Simulation summary

Crystal	Space group	Case	Method	Remark	Result	experimental value
ordered Nb0.25Ta0.75Si	Pmm2	on the lattice of ZrTa3Si4	PBEsol	-	mean nearest-neighbour distance 2.666 angstrom; average nearest-neighbor distance at the 10-coordinate Nb site 2.784 angstrom	-
wurtzite BeO	P6_3mc	-	PBEsol+D3(BJ)	-	energy relative to the P42/mnm phase -25.05 meV per atom	-
wurtzite InSb	P6_3mc	-	PET-OMat-S (machine-learned potential)	-	V/N 36.5 Å³ per atom	InSb (F-43m): volume = 33.98 Å³/atom (diffraction)
ZrPt3Si3Ge	Pm	-	PBE	-	ΔH_f -0.54 eV/atom	-
layered CoLiO2	-	+1.5% uniaxial strain along [0001], other dimensions held	PBE	without LO-TO splitting	maximum zone-center phonon frequency (no LO-TO splitting) 562 cm-1	unstrained CoLiO2 (rhombohedral layered, R-3m): highest zone-centre phonon = 595 cm⁻¹ (Raman spectroscopy)
ordered Mg0.25Zn0.75S	Pm	-	PBE0@PBE	-	computed minimum direct band gap 4.335 eV	Mg0.25Zn0.75S (alloy, P63mc): band gap = 3.95 eV (film, 300 K, optical transmission)
C6HfNbTi4	P3m1	-	PBEsol	-	density of electronic states g(E) within roughly 0.4 eV on either side of the Fermi level 0.212 states/eV per atom	-
Cd2WMoO8	P2	-	PBE	doubtful: the k-points may have missed a band edge, or a crossing of bands	conduction-band effective mass 1.65 m_e	-
HfZr3Si8	C222	-	PBE	-	ΔH_f -0.55 eV/atom	-
AgIn	R-3m	+2% biaxial strain in the (0001) plane	PBEsol	-	density of electronic states g(E) within roughly 0.2 eV on either side of the Fermi level 0.362 states/eV per atom; mean in-plane stress σ_∥ (positive = tensile) 1.895 GPa	-
InTe	-	sheet	LDA	-	electron affinity (EA) 3.95 eV	-
BrClInK	P4mm	-	HSE06	-	computed bandgap 3.33 eV	-
Ti	Im-3m	-	PBE	-	total magnetic moment per atom 0.00 μ_B/atom	-
galena (PbS)	-	+0.5% biaxial strain in the (001) plane	GLLB-SC	-	computed bandgap 1.29 eV	unstrained PbS (Fm-3m): band gap = 0.41 eV (powder, diffuse reflectance)
ordered Sn0.25Ge0.75Te0.25Se0.75	Pm	+2.4% biaxial strain in the (001) plane	rVV10	-	V/N 28.2 Å³ per atom	-
YIn2N3	P-3m1	-	PBE	-	elastic stiffness c33 293.1 GPa; elastic stiffness c44 70.32 GPa; Poisson's ratio (Voigt–Reuss–Hill average) 0.273; polycrystalline longitudinal sound velocity 6.040 km s⁻¹; S-wave velocity of the polycrystalline material 3.378 km s⁻¹; Debye temperature from elastic wave velocities 469.0 K	-
ordered GaP0.5Sb0.5	P3m1	on the lattice of In2PSb	MACE-MPA-0 (machine-learned potential)	without LO-TO splitting	maximum zone-center phonon frequency (no LO-TO splitting) 269 cm-1	-
BiTe	Fm-3m	+0.5% biaxial strain in the (110) plane	PBE	-	minimum optical phonon frequency ω_min at the Γ point (imaginary modes negative) 87.25 cm-1	-
ordered Si0.5Ge0.5O2	I4_1md	-2% uniaxial strain along [001]	PBEsol	without LO-TO splitting	maximum zone-center phonon frequency (no LO-TO splitting) 884 cm-1	-
F3N3Re2	C2	+1.5% uniaxial strain along [001]	PBEsol	-	V/N 12.7 Å³ per atom	-
S2Se2SnZr	-	ultrathin sheet, -0.5% biaxial strain in its plane	PBE	-	mean nearest-neighbour distance 2.628 angstrom; separation of the outermost nuclei along the surface normal 3.248 angstrom; minimum first-shell coordination distance d_min of Zr 2.569 angstrom; d_max from Zr to its first coordination shell 2.771 angstrom	-
Co2Fe2Mn	Fmmm	+1.5% biaxial strain in the (001) plane	PBE	-	density of electronic states g(E) within roughly 0.2 eV on either side of the Fermi level 1.071 states/eV per atom; spin polarization near E_F 8.45 %; largest on-site spin moment 2.487 Bohr magnetons	-
As2Mg3P2Sb2	Cmm2	+0.5% uniaxial strain along [010]	r²SCAN	-	lattice constant a 8.689 angstrom; unit-cell parameter b 8.904 angstrom; c lattice constant 6.225 angstrom; mass per unit volume 3.643 g/cm^3; mean nearest-neighbour distance 2.653 angstrom; minimum first-shell coordination distance d_min of As 2.686 angstrom	-
ordered In0.25Ga0.75S	P3m1	-	PBE+D3(BJ)	-	V/N 22.8 Å³ per atom	-